Simulation summary

Q: What does PET-MAD-S 1.6 (machine-learned potential) give for a substitutional arsenic impurity at the mercury site in cadmium mercury selenide (Cd2HgSe3) (space group Imm2) (substitution level 1/5)?
A: The substitution energy is 1.4 eV.

Task: estimate the SevenNet-0 (machine-learned potential) result for a substitutional zirconium impurity at the yttrium site in yttrium iron silicide (YFeSi) (space group P4/nmm) (substitution level 1/8).
Answer: substitution energy 0.1 eV

Task: estimate the optB88-vdW result for the (11-20) surface of CaHgBr2 (space group R-3m) (10.4 Å film) (remark: doubtful: it includes the strain energy of another functional's geometry).
Answer: surface energy 0.2 J m⁻²

Q: What does r2SCAN give for FKSe2Zr (space group P21/m)?
A: The a is 7.651 Å, the lattice parameter b is 3.886 Å, the length of lattice vector c is 9.021 Å, the mass per unit volume is 4.007 g cm⁻³, the average nearest-neighbor distance ⟨d_NN⟩ is 2.397 Å and the interaxial angle β in the conventional cell is 108.3 °.

Task: estimate the rev-vdW-DF2 result for a substitutional chlorine impurity at the arsenic site in SC16 AsGa (space group Pa-3) (substitution level 1/16) (remark: doubtful: it includes the strain energy of another functional's geometry).
Answer: substitution energy -0.1 eV

Q: What does HSE12 give for intermetallic V8MoW3Ni4 (space group I4/mmm) (remark: doubtful: the cell and its end members may not have kept one structure)?
A: The mixing energy relative to V2MoNi and V2WNi in the P4/mmm structure is 2.643 meV atom⁻¹.

Q: What does LDA give for intermetallic MgHfRh4Zn2 (space group P4/mmm)?
A: The density of states N(E) averaged over approximately E_F ± 0.4 eV is 0.410 states/eV per atom.

Q: What does optB86b-vdW give for the (11-20) surface of BaMgAuAg (space group R3m) (9.5 Å film)?
A: The density of states N(E) averaged over approximately E_F ± 0.2 eV is 0.546 states/eV per atom.

Q: What does r2SCAN give for the (001) surface plane of titanium arsenide (Ti2As) (space group I4/mmm) (thickness t = 21.1 Å)?
A: The surface energy is 1.7 J m⁻².

Q: What does r2SCAN give for the (010) surface plane of cesium potassium chloride (CsK2Cl3) (space group Immm) (thickness t = 6.6 Å)?
A: The conduction band minimum below the vacuum level is 0.7 eV.

Task: estimate the SCAN result for a substitutional zirconium impurity at the tungsten site (site 1 of 3) in intermetallic TaNbW4Mo2 (space group P-4m2) (25% Zr doping).
Answer: density of states N(E) averaged over approximately E_F ± 0.4 eV 0.690 states/eV per atom

Task: estimate the r2SCAN result for intermetallic Ni7Cu2 (space group P-62m) (remark: without LO-TO splitting).
Answer: maximum zone-center phonon frequency (no LO-TO splitting) 290 cm-1

Task: estimate the r2SCAN result for Hg3S2Se2Te2Zn3 (space group Cm).
Answer: average electron effective mass 0.06 m0

Task: estimate the r2SCAN result for the neutral iridium self-interstitial in intermetallic IrAl5 (space group I4/mcm) (supercell size: 48 atoms, chemical potential limit: Al-rich).
Answer: E_f 1.5 eV

Q: What does r2SCAN give for a substitutional hafnium impurity at the scandium site (site 1 of 2) in yttrium scandium aluminum nitride (YSc4AlN6) (space group C2/m) (substitution level 1/16)?
A: The a is 10.04 Å, the lattice parameter b is 4.548 Å, the length of lattice vector c is 6.381 Å, the mean dopant–neighbour distance over the 6 closest atoms is 2.237 Å and the change in average atomic volume is -0.060 %.

Task: estimate the r2SCAN result for a substitutional silicon impurity at the aluminum site in L12 Al3Ti (space group Pm-3m) (substitution level 1/48).
Answer: a 3.952 Å, mean dopant–neighbour distance over the 12 closest atoms 2.773 Å and change in average atomic volume -0.298 %

Q: What does r2SCAN give for cesium tantalum oxide (Cs3TaO4) (space group I-42m)?
A: The average electron effective mass is 0.49 m0.

Q: What does vdW-DF-cx give for the (110) surface of PtCuAl (space group F-43m) (8.2 Å film)?
A: The work function is 4.7 eV.

Task: estimate the HSE06 result for the (100) surface of K2NaCdF6 (space group I4/m) (9.0 Å film).
Answer: work function 8.7 eV

Task: estimate the PBEsol result for the (110) surface plane of barium indium phosphide (BaInP) (space group P4/nmm) (thickness t = 9.6 Å).
Answer: density of states N(E) averaged over approximately E_F ± 0.2 eV 0.283 states/eV per atom

Task: estimate the PBEsol result for Ca4CsK2RbSb4 (space group I4mm) (remark: doubtful).
Answer: m_h* (harmonic average over directions) 2.594 m0

Task: estimate the DD-PBE0 result for strontium calcium oxide (SrCa2O3) (space group P-3m1).
Answer: theoretical largest energy gap near the Fermi level 5.782 eV and theoretical HOMO-LUMO energy gap ΔE_HL 5.782 eV

Q: What does SOGGA give for a neutral tantalum-site vacancy in intermetallic TaMo4 (space group I4/mmm) (25-atom simulation cell)?
A: The density of states N(E) averaged over approximately E_F ± 0.4 eV is 0.666 states/eV per atom.

Task: estimate the HSE12 result for the (100) surface of Pb3Sn2Se2Te3 (space group C2/m) (12.7 Å film).
Answer: conduction band minimum below the vacuum level 3.8 eV

Q: What does SevenNet-l3i5 (machine-learned potential) give for Ir5Pt3Ni2 (space group Cm)?
A: The aggregate shear-wave velocity V_S is 2.151 km s⁻¹ and the elastic-constant Debye temperature T_D is 295.7 K.

Task: estimate the r2SCAN result for Se substituting for Sb in In2Ga2P3Sb (space group Pm) (1 in 4).
Answer: a 7.151 Å, lattice parameter b 4.116 Å, length of lattice vector c 7.187 Å, mean dopant–neighbour distance over the 4 closest atoms 2.632 Å and change in average atomic volume -0.763 %

Task: estimate the HSEsol result for a freestanding sheet of HfO6SiSn2 (space group R3) (4 ML).
Answer: theoretical electronic band gap 2.7 eV

Task: estimate the r2SCAN result for intermetallic Y4CoAg(100) surface (space group C2/c) (thickness t = 4.1 Å).
Answer: work function 2.8 eV

Q: What does HSE06 give for intermetallic Nb2Ru3In (space group P4/mmm) (remark: doubtful: it includes the strain energy of another functional's geometry)?
A: The formation energy from the elements is -0.4 eV per atom.

Task: estimate the HSE06 result for a neutral cobalt-site vacancy in actinium cobalt copper oxide (Ac2CoCuO6) (space group C2/m) (40-atom simulation cell) (remark: doubtful).
Answer: cell spin magnetic moment 7 Bohr magnetons

When Pt3Ga (P4/mbm) is measured, the volume is 14.76 Å³/atom (diffraction).
Task: estimate the PBEsol result for intermetallic Pt3Ga (space group I4/mcm).
Answer: cell volume per atom 15 Å³ per atom

Q: What does PBEsol give for intermetallic Y3ZnGa2 (space group P-3m1) (remark: without LO-TO splitting)?
A: The maximum zone-center phonon frequency (no LO-TO splitting) is 188 cm-1.